Computed values

| compound | symmetry | system | method | remark | result | lab value |
|---|---|---|---|---|---|---|
| cubic CrSi63 (100) surface | P-43m | - | r2SCAN | - | surface energy 1.6 J/m2 | - |
| monoclinic GeS4SeZr2 | P2_1/m | - | HSE06 | - | net magnetic moment 0.0 μB/atom | - |
| monoclinic O4SbV | P2_1/c | - | r²SCAN+rVV10 | - | formation energy -2.1 eV/atom | - |
| monoclinic AgSe8Y5 | C2/m | - | derived from HSE06, and from the study of doping limits (r²SCAN, against HSE06's band edges) | - | span between the two doping limits 0.46 eV | - |
| In2Te5 | C2/m | - | r²SCAN+rVV10 | - | volume 35 Å³/atom | In2Te5 (C2/c): volume 35.19 Å³/atom (diffraction) |
| triclinic Mn4Fe(OH)10F9·2H2O | P1 | - | r²SCAN+rVV10 | - | bulk modulus 42 GPa | - |
| monoclinic Hf24O64PdTi7 | Cm | - | HSE06 | - | calculated band gap 3.5 eV | - |
| Sc9Co4Ga2Si | P4/mmm | neutral Sc vacancy | r2SCAN | - | change of the net moment by a vacancy 2.56 μB | - |
| tetragonal BaMg16Te32Zn15 | P-42m | - | HSEsol | - | volume 31 Å³/atom | - |
| orthorhombic O5RuSr2 | Pnma | - | HSE06 | - | calculated band gap 1.5 eV | - |
| tetragonal Ag9Ru10Sc10SiZr5 | I4 | - | r2SCAN | - | shear modulus 61 GPa; Young's modulus 160 GPa | - |
| rhombohedral C4TaTi3 | R-3m | - | r2SCAN | - | bulk modulus 279 GPa | - |
| TaReO6 | Pc | - | HSE06 | - | calculated band gap 1.4 eV | - |
| CuGe10MoTe8Se4 | P3m1 | - | r²SCAN+rVV10 | - | density 6.08 g/cm³; energy above competing phases 132 meV/atom; cohesive energy 3.45 eV/atom | - |
| tetragonal N40PdTi39 | I4/m | - | r2SCAN | - | volume 10 Å³/atom | - |
| tetragonal Co4Ga2GeSc9 | P4/mmm | - | r2SCAN | the magnetic order is undecided | largest atomic moment 1.43 μB; magnetisation 0.19 T; size of the spin polarisation at Fermi level 50 %; lead of parallel spins over the best other order 1 meV per magnetic atom | - |